At the GGA-PBEsol level, NaBaHgSb (F-43m) (remark: without LO-TO splitting) shows a top optical phonon of 125 cm⁻¹.

At the GGA-PBEsol level, Ti6Sb2O (C2/m) (remark: without LO-TO splitting) shows a top optical phonon of 466 cm⁻¹.

According to PET-OMat-S (machine-learned potential), gadolinium dicarbide (GdC2) (C2/c, monoclinic) (remark: without LO-TO splitting) has a top optical phonon of 1675 cm⁻¹.

At the PET-OMAD-S (machine-learned potential) level, Ag4Pd5 (C2/m, monoclinic) (remark: without LO-TO splitting) shows a top optical phonon of 196 cm⁻¹.

According to GFN1-xTB (tight binding), B3N2As (Fmm2) (remark: without LO-TO splitting) has a top optical phonon of 1270 cm⁻¹.

According to PET-OMat-S (machine-learned potential), Pt2La3Ge2 (Immm, orthorhombic) (remark: without LO-TO splitting) has a top optical phonon of 194 cm⁻¹.

According to PET-OMat-S (machine-learned potential), Ca2Zn2GeSn (P-6m2) (remark: without LO-TO splitting) has a top optical phonon of 219 cm⁻¹.

According to PET-OMat-S (machine-learned potential), TiZrSi3 (Cmmm, orthorhombic) (remark: without LO-TO splitting) has a top optical phonon of 427 cm⁻¹.

At the GGA-PBEsol level, Pt2CoFe3 (C2/m, monoclinic) (remark: without LO-TO splitting) shows a top optical phonon of 259 cm⁻¹.

According to HSE06, NbTa4Mo (C2/m) (remark: without LO-TO splitting) has a top optical phonon of 220 cm⁻¹.

According to MACE-MPA-0 (machine-learned potential), PdNb (P4/mmm, tetragonal) (remark: without LO-TO splitting) has a top optical phonon of 194 cm⁻¹.

At the PET-OMat-S+D3(BJ) (machine-learned potential) level, C15H10O2 (P-1, triclinic) (remark: without LO-TO splitting) shows a top optical phonon of 3168 cm⁻¹.

At the SevenNet-l3i5 (machine-learned potential) level, B2 CuTi (Pm-3m) (remark: without LO-TO splitting) shows a top optical phonon of 167 cm⁻¹.

According to MEAM (force field), Al3Pt2 (P-3m1, trigonal) (-1.2% uniaxial strain parallel to [0001]) (remark: without LO-TO splitting) has a top optical phonon of 482 cm⁻¹.

According to PET-MAD-S 1.6 (machine-learned potential), ordered In0.6Ga0.4Sb (C2/m, monoclinic) (remark: without LO-TO splitting) has a top optical phonon of 129 cm⁻¹.

At the PET-OMAD-S (machine-learned potential) level, ordered Cd0.2Zn0.8Se0.3S0.1Te0.6 (Pm, monoclinic) (remark: without LO-TO splitting) shows a top optical phonon of 292 cm⁻¹.

At the SevenNet-0 (machine-learned potential) level, SrCaSn2O6 (Pmn21) (remark: without LO-TO splitting) shows a top optical phonon of 684 cm⁻¹.

According to SevenNet-0 (machine-learned potential), MgTlO6Br (P312) (remark: without LO-TO splitting) has a top optical phonon of 581 cm⁻¹.

According to PET-OMat-S (machine-learned potential), HoCsSe2 (R-3m) (remark: without LO-TO splitting) has a top optical phonon of 162 cm⁻¹.

At the LDA level, CuMn4Hf5 (P4/mmm, tetragonal) (remark: without LO-TO splitting) shows a top optical phonon of 228 cm⁻¹.

At the GGA-PBEsol level, Ge2N2O (Cmc2_1, orthorhombic) (remark: without LO-TO splitting) shows a top optical phonon of 882 cm⁻¹.

According to MACE-MPA-0 (machine-learned potential), Pt3Ta (I4/mmm, tetragonal) (remark: without LO-TO splitting) has a top optical phonon of 169 cm⁻¹.

At the PET-OMat-S (machine-learned potential) level, Hg2Ca3As4 (C2/m, monoclinic) (remark: without LO-TO splitting) shows a top optical phonon of 216 cm⁻¹.

According to PET-MAD-S 1.6 (machine-learned potential), Zn12RbCs2As9 (Cmmm, orthorhombic) (remark: without LO-TO splitting) has a top optical phonon of 234 cm⁻¹.

According to SevenNet-0 (machine-learned potential), RbBaAs (P-62m) (remark: without LO-TO splitting) has a top optical phonon of 116 cm⁻¹.

In experiments on S (R-3), the highest zone-centre phonon is 471 cm⁻¹ (183 K, Raman). At the PET-OMAD-S+D3(BJ) (machine-learned potential) level, cyclohexasulfur (sulfur) (remark: without LO-TO splitting) shows a top optical phonon of 447 cm⁻¹.

At the PET-OMat-S (machine-learned potential) level, PbSnCu5 (P4/mmm, tetragonal) (remark: without LO-TO splitting) shows a top optical phonon of 205 cm⁻¹.

At the PET-OMat-S (machine-learned potential) level, Nb2CrCN2 (I4/mmm, tetragonal) (remark: without LO-TO splitting) shows a top optical phonon of 798 cm⁻¹.

At the GGA-PBEsol level, MgTaOs2 (P4/mmm) (remark: without LO-TO splitting) shows a top optical phonon of 353 cm⁻¹.

According to LDA, HgLiNaTe2 (I-4m2, tetragonal) (remark: without LO-TO splitting) has a top optical phonon of 274 cm⁻¹.

At the SevenNet-0 (machine-learned potential) level, AuCu3-type uranium trialuminide (uniaxial strain ∥ [001]: +2.25%, transverse dimensions constant) (remark: not the ground state; without LO-TO splitting) shows a top optical phonon of 233 cm⁻¹.

According to PET-OMat-S (machine-learned potential), PdCaSi3 (Cmmm, orthorhombic) (remark: without LO-TO splitting) has a top optical phonon of 466 cm⁻¹.